DFT results

Calculations on MgZrIrIn intermetallic (F-43m) with TM yield a ΔHf of -0.5 eV per atom.
With GFN1-xTB (tight binding), we obtain for 2H-WSe2 (+6.75% [1-100]/[11-20] shear strain) (remark: without LO-TO splitting) a top zone-centre optical mode of 311 cm-1. Experiment gives unstrained WSe2 (P63/mmc) a highest zone-centre phonon of 310 cm⁻¹ (resonant Raman scattering).
With SevenNet-0 (machine-learned potential), we obtain for CaAg2AlS4 (calcium silver aluminum sulfide) (I-42m) a volume of 21 Å3/atom.
With r²SCAN, we obtain for monoclinic Bi2O3 (+1.6% biaxial strain parallel to (001), zero out-of-plane strain) (remark: without LO-TO splitting) a top zone-centre optical mode of 546 cm-1.
Calculations on SrMg3Ag2 (P6/mmm) with PBEsol yield a C33 of 83.77 GPa, a C44 of 23.98 GPa, a Drude ħω_p (rms average over x, y and z) of 5.904 eV, an ωp (basal plane) of 5.337 eV, a free-carrier plasma energy in the c direction of 6.900 eV and a (ρλ)_avg over directions of 11.57 10⁻¹⁶ Ω m².
Calculations on BeZn3S2Se2 (Amm2) with HSE06 yield a calculated energy band gap of 3.2 eV.
With PBEsol, we obtain for MgSO4 (I-4) (-0.5% [001] uniaxial strain) an elastic strain energy of 0.054 meV atom⁻¹ and a uniaxial stress (tension positive) of -0.076 GPa.
Calculations on Ba2SrTiSn2O9 (P-3m1) with r2SCAN-L yield a volume of 13 Å3/atom.
With rev-vdW-DF2, we obtain for Mg2Cd2Se3S (P1) (remark: doubtful: it includes the strain energy of another functional's geometry) an excess enthalpy over a mechanical mixture of P1 MgCdS2 and P1 MgCdSe2 of 2.324 meV atom⁻¹.
With PBEsol, we obtain for Cs2LaBiS4 (P2/m) (on the lattice of Rb2LaBiS4) (remark: without LO-TO splitting) a top zone-centre optical mode of 265 cm-1.
With OFR2, we obtain for FeCo2PdN (iron cobalt palladium nitride) (P4/mmm) a density of states within about 0.2 eV of the Fermi energy of 0.655 states/eV per atom, a spin polarization around the Fermi energy of -60.27 % and a maximum local spin moment of 2.782 Bohr magnetons.
Calculations on KAlSnO4 (I-4) with RS-DDH yield a calculated energy band gap of 6.6 eV.
Calculations on KZrF5 (potassium zirconium fluoride) (Immm) with DD-r2SCANH yield a calculated energy band gap of 12.8 eV.
With r²SCAN, we obtain for InGa2BP4 (R3m) (+1% isotropic strain within the (0001) plane) a calculated energy band gap of 0.3 eV.
Calculations on Sc2O2Te (P-3m1) with r²SCAN (remark: without LO-TO splitting) yield a top zone-centre optical mode of 490 cm-1.
Calculations on ZnSnF6 (R-3) with HSE06 yield a lowest ω_opt(Γ) (< 0 if imaginary) of 81.03 cm-1.
With SCAN, we obtain for Mg5ZnO6 (magnesium zinc oxide) (P-3m1) (+2.25% isotropic strain within the (0001) plane) a calculated energy band gap of 4.0 eV.
With PBEsol+D3, we obtain for HgCd3SeTe3 (P3m1) a volume of 32 Å3/atom.
Calculations on TaN (tantalum nitride) (I41md) with PBEsol yield a volume of 11 Å3/atom. In experiments on TaN (P6/mmm), the volume is 11.28 Å³/atom (diffraction).
Calculations on Y2LuGaN (P4/mmm) with r2SCAN+SOC yield a volume of 21 Å3/atom.
Calculations on MgBiSbF12 (P1) (+3% biaxial strain in the (001) plane, other dimensions held) with r2SCAN+D3(BJ) yield a calculated smallest direct gap of 3.572 eV.
Calculations on LuTaO4 (lutetium tantalum oxide) (C2/c) (in the LaTaO4 lattice) with HSE06 yield a calculated smallest direct gap of 5.720 eV.
With r²SCAN, we obtain for MgLa2HfO6 (magnesium lanthanum hafnium oxide) (R-3) a volume of 13 Å3/atom.
Calculations on RbScSbH (P3m1) with LDA yield a ΔHf of -0.5 eV per atom.